Calculated properties

trigonal Cd3Mg3S4Te2 in P3m1, #156
functional: PBEsol
Debye temperature (elastic): 216.8 K

trigonal AsCaMg2P in P3m1, #156
functional: PBEsol
Debye temperature (elastic): 436.4 K

Cs4Na2PAs in P-6m2
functional: PBEsol
Debye temperature (elastic): 131.6 K

cubic CaGaLaMg in F-43m, #216
functional: PBEsol
Debye temperature (elastic): 274.7 K

Ga4PAsSb2 in Amm2
functional: SevenNet-0 (machine-learned potential)
Debye temperature (elastic): 215.1 K

monoclinic MoNb2TaW4 in C2/m, #12
functional: PBEsol
Debye temperature (elastic): 352.3 K

monoclinic ordered AgInS1.5Se0.5 in C2, #5
functional: PBEsol
Debye temperature (elastic): 200.3 K

AuScO2 in R-3m
functional: HSE06
Debye temperature (elastic): 337.9 K

orthorhombic ordered InP0.75Sb0.25 in Amm2, #38
functional: SOGGA
Debye temperature (elastic): 254.8 K

tetragonal Ba2OTe in P4/mmm, #123
functional: PBEsol
Debye temperature (elastic): 217.1 K
observed: Ba2OTe (P4/nmm): Debye temperature 158 K (calorimetric, T^3 term of heat capacity)

orthorhombic AgS3ScSn in Cmc2_1, #36
functional: SevenNet-0+D3(BJ) (machine-learned potential)
remark: doubtful
Debye temperature (elastic): 194.2 K

monoclinic Cs2F4OSTe in Cm, #8
functional: PBEsol
Debye temperature (elastic): 128.6 K

rhombohedral Ag3F3O3W in R3, #146
functional: r2SCAN
Debye temperature (elastic): 158.9 K

monoclinic O7Si2SnZr in C2, #5
functional: PBEsol
Debye temperature (elastic): 515.7 K

tetragonal BiF4Na in P4/mmm, #123
functional: LDA
Debye temperature (elastic): 304.8 K

VMn2 in I4/mmm
functional: HSE06
Debye temperature (elastic): 656.0 K

TaTiAu8 in Cmmm
functional: PBEsol
Debye temperature (elastic): 200.8 K

CdAlPSe in R3m
functional: PBEsol
Debye temperature (elastic): 295.8 K

trigonal LiSTl in P3m1, #156
functional: PBEsol
Debye temperature (elastic): 134.0 K

monoclinic CsLiMgS2 in C2/m, #12
functional: PBEsol
Debye temperature (elastic): 276.0 K

monoclinic Br2Cl2Cu2Hg in C2, #5
functional: GFN1-xTB (tight binding)
Debye temperature (elastic): 134.5 K

tetragonal CaLaS2 in P4/mmm, #123
functional: r2SCAN
Debye temperature (elastic): 369.1 K

hexagonal CaOSeZn in P6_3mc, #186
functional: PBEsol+D3
Debye temperature (elastic): 336.7 K

monoclinic ordered In0.5Ga0.25Al0.25Sb in Pm, #6
functional: PBEsol
Debye temperature (elastic): 220.7 K

orthorhombic ordered In0.4Ga0.2Al0.4As in Imm2, #44
functional: PET-MAD-S 1.6+D3(BJ) (machine-learned potential)
Debye temperature (elastic): 297.6 K

CsLiCdS2 in I-4m2
functional: PBEsol
Debye temperature (elastic): 225.6 K

rhombohedral ordered Cd0.5Mg0.5Se0.25Te0.75 in R3m, #160
functional: PBEsol
Debye temperature (elastic): 176.4 K

Ba2ZnCdSn2 in C2/m
functional: MACE-MPA-0 (machine-learned potential)
Debye temperature (elastic): 189.8 K

triclinic Ga2STe3Zn in P1, #1
functional: PET-OMat-S (machine-learned potential)
Debye temperature (elastic): 218.6 K

orthorhombic ordered GaAs0.8P0.2 in Imm2, #44
functional: PET-OMat-S (machine-learned potential)
Debye temperature (elastic): 331.7 K

cubic AsLaO6Ra2 in Fm-3m, #225
functional: r2SCAN
Debye temperature (elastic): 384.6 K

monoclinic Ge4Pd3Pt in Pm, #6
functional: PBEsol
Debye temperature (elastic): 311.3 K